When MnRu3Ga2 (P-3m1, no. 164) (lattice fixed to that of MnNi3Ga2) is calculated with r²SCAN+rVV10, the net magnetization is 0.40 μB per atom.
When CoNi5 (P4/mmm, no. 123) is calculated with GGA-PBEsol, the net magnetization is 0.79 μB per atom.
When CoCu2In2 (P3m1, no. 156) (P = 4 GPa) is calculated with r2SCAN meta-GGA (remark: doubtful), the net magnetization is 0.28 μB per atom.
When Pb2Fe2OS2F2 (I4/mmm, no. 139) (P = 4 GPa) is calculated with MS0, the net magnetization is 0.86 μB per atom.
When V4I3Br5 (Cm, no. 8) is calculated with r²SCAN+D3(BJ) (remark: not the ground state), the net magnetization is 1.00 μB per atom.
We ran DFT-LDA on W2CrSi2C5 (P3m1, no. 156) (lattice fixed to that of W2HfSi2C5) and found that its net magnetization is 0.15 μB per atom.
When TaTiCN (P-6m2) is calculated with r2SCAN meta-GGA, the net magnetization is 0.19 μB per atom.
We ran PBEsol+SOC on YVOSe2 (C2/m, no. 12) (P = 2.5 GPa) and found that its net magnetization is 0.40 μB per atom.
When Cu2Sb-type manganese aluminum germanide (ε_biax = -2% in the (110) plane) is calculated with PBEsol+SOC, the net magnetization is 0.66 μB per atom. As measured, MnAlGe (P4/nmm) has a net moment of 0.567 μB/atom (extrapolated to 0 K, by magnetisation measurements, on a single crystal).
We ran GGA-PBEsol on MgRuO4F (C2/m, no. 12) and found that its net magnetization is 0.14 μB per atom.
When V3Au5 (Amm2, no. 38) is calculated with r²SCAN+D3(BJ), the net magnetization is 0.87 μB per atom.
We ran GGA-PBEsol on CsNaMoCl6 (P312) (+2.4% biaxial strain in the (0001) plane) and found that its net magnetization is 0.22 μB per atom.